{"compound": "cubic scandium sesquioxide", "method": "HSE06+D3", "B0 [GPa]": 192, "experiment": "bulk modulus 188 GPa (isothermal)"}
{"compound": "fluorite-type strontium dichloride", "space_group": "Fm-3m, no. 225", "method": "DFT (r2SCAN)", "C66 [GPa]": 9.6}